r²SCAN run on Ti3GaC [Pm-3m], -1.5% biaxial strain in the (001) plane finished: mean density of states in a window of roughly ±0.2 eV centred on EF = 0.571 states/eV per atom, strain energy per atom = 8.046 meV per atom, average in-plane stress (tensile positive) = -6.253 GPa
r²SCAN+SOC run on La2InO2 [I4/mmm], -1.6% biaxial strain in the (001) plane finished: average volume per atom = 24.1 Å^3/atom
SCAN+rVV10 run on BaPtIrSi2 [I-4m2] finished: average volume per atom = 20.5 Å^3/atom
HSE06 run on NaUO4 [R-3m], +3.6% biaxial strain in the (0001) plane finished: mean density of states in a window of roughly ±0.2 eV centred on EF = 0.183 states/eV per atom, strain energy per atom = 28.31 meV per atom, average in-plane stress (tensile positive) = 8.812 GPa
PET-OMat-S (machine-learned potential) run on RuNiAl2 [P4/mmm], +2% biaxial strain in the (100) plane finished: average volume per atom = 13.1 Å^3/atom
GGA-PBEsol run on UPdPt4 [F-43m] finished: formation enthalpy = -0.53 eV per atom
r²SCAN run on Nb5Mn [Cmmm] finished: calculated density = 8.594 g/cm^3, average nearest-neighbour interatomic distance = 2.693 angstrom, a = 4.651 angstrom, b lattice parameter = 13.44 angstrom, lattice parameter c = 3.210 angstrom, average of the 8 shortest interatomic distances from the Mn site = 2.733 angstrom
OFR2 run on KReBr6 [R-3], -3% biaxial strain in the (0001) plane, other dimensions held finished: mean density of states in a window of roughly ±0.2 eV centred on EF = 0.559 states/eV per atom, spin polarisation near the Fermi level = 100 %, largest single-site spin moment (m_max) = 1.647 Bohr magnetons
r²SCAN+rVV10 run on CO2 [P42/mnm], at 1 GPa (remark: without LO-TO splitting) finished: ω_max(Γ) = 2367 cm⁻¹; vs expt.: CO2 (alpha-CO2 (cubic), Pa-3): highest zone-centre phonon = 2344 cm⁻¹ (film, 65 K, infrared transmission spectroscopy)
GGA-PBEsol run on PdPt2BiTe [P2_1/m] finished: average volume per atom = 20.4 Å^3/atom
SCAN run on P2S2Se [R-3m] finished: electron effective mass = 0.16 m₀
rSCAN run on RhMn [Pm-3m] finished: average volume per atom = 13.8 Å^3/atom; vs expt.: volume = 14.20 Å³/atom (diffraction)